nickel monosulfide (NiS) [Fm3̄m] by BLYP -> volume 14 Å³/atom; vs measured: NiS (R3m): volume 14.02 Å³/atom (diffraction)
VSn2S3Se3 [R3] by HSE06+D3(BJ) -> volume 22 Å³/atom
MgAs₂O₄ [C2/m] by DFT-PBEsol (remark: doubtful: two programs disagree under PBEsol) -> volume 14 Å³/atom
Pt₈AgAu [P2/m] by DFT (r2SCAN) -> volume 16 Å³/atom